Cu2NiSn (F-43m, No. 216); hybrid DFT (HSE06); formation energy from the elements -0.10 eV/atom; vs measured: Cu2NiSn (alloy, Fm-3m): formation enthalpy -56.39 kJ/mol (298 K, tin solution drop calorimetry)
Mn7Si2B6 (Cmmm, No. 65); DFT (r2SCAN); ρ_calc 6.29 g/cm3; signed distance to the hull of all other phases (positive above) 31 meV atom⁻¹; E_coh 5.00 eV/atom; electronic DOS g(EF) 0.24 per eV per atom
tetragonal Mn2B (I4/mcm); DFT (r2SCAN); maximum on-site magnetic moment 2.62 μB; volume magnetization μ0M 0.03 T; spin polarization ratio at the Fermi energy (absolute value) 39 %; ferromagnetic stabilization energy relative to the lowest competing magnetic order -277 meV per magnetic atom
CsCl-type CaPd (Pm-3m, No. 221); r²SCAN with the RPA's correction; mean energy of a vacancy set including the random-phase approximation correction 1.40 eV
Zn4Se3S (R3m, No. 160); hybrid DFT (HSE06); calculated band gap Eg 2.48 eV
Al35N36H3 (P3m1, No. 156); DFT (r2SCAN); formation energy from the elements -1.55 eV/atom
Cs4Li4Cu2Ga2Se5S3 (P2, No. 3), (110) face; DFT (r2SCAN); E_surf 0.37 J m-2
GeSiS3 (P21/c, No. 14); the study of doping limits (r²SCAN+rVV10, against HSE06's band edges); n-type Fermi-level pinning position below the conduction band edge 1.02 eV